CuHgTlTe$_3$ (copper mercury thallium telluride) (Cm) by r2SCAN+SOC (remark: doubtful: it includes the strain energy of another functional's geometry) => ΔE$_f$ -0.19 eV/atom
LiVPtCd (F-43m) by PET-OMat-S+D3(BJ) (machine-learned potential) => ΔE$_f$ -0.21 eV/atom
Ag$_3$TlGa$_2$S$_6$ (silver thallium gallium sulfide) (I$\bar{4}$) by r²SCAN => ΔE$_f$ -0.51 eV/atom
Fe3In2 (R-3m) by MACE-MPA-0 (machine-learned potential) => ΔE$_f$ 0.11 eV/atom
Li$_2$TeF$_6$ (P$\bar{3}$1m), P-31m order with 33% unlike pairs by GGA-PBEsol => ΔE$_f$ -2.00 eV/atom
Ir-Ga compound IrGa (P2$_1$/c) by r2SCAN+D3(BJ) (remark: doubtful: it includes the strain energy of another functional's geometry) => ΔE$_f$ -0.39 eV/atom; vs experimental value: IrGa (Pm-3m): formation enthalpy = -86.6 kJ/mol (298 K, direct synthesis calorimetry)
MgGe$_2$ (magnesium germanide) (I4/mmm) by GGA-PBEsol => ΔE$_f$ 0.02 eV/atom
Ni-Pd compound Ni$_5$Pd (P4/mmm), spins ferromagnetic by r²SCAN => ΔE$_f$ 0.04 eV/atom
IrMo7 (Fm-3m) by SevenNet-0 (machine-learned potential) => ΔE$_f$ -0.02 eV/atom
Ag$_2$InGaSe$_4$ (silver indium gallium selenide) (P$\bar{3}$m1) by HSE06 => ΔE$_f$ -0.41 eV/atom
Ba2Ir3O8 (C2/m) by r²SCAN => ΔE$_f$ -1.59 eV/atom
SrNiPdSi (P-3m1) by LDA (remark: doubtful: it includes the strain energy of another functional's geometry) => ΔE$_f$ -0.59 eV/atom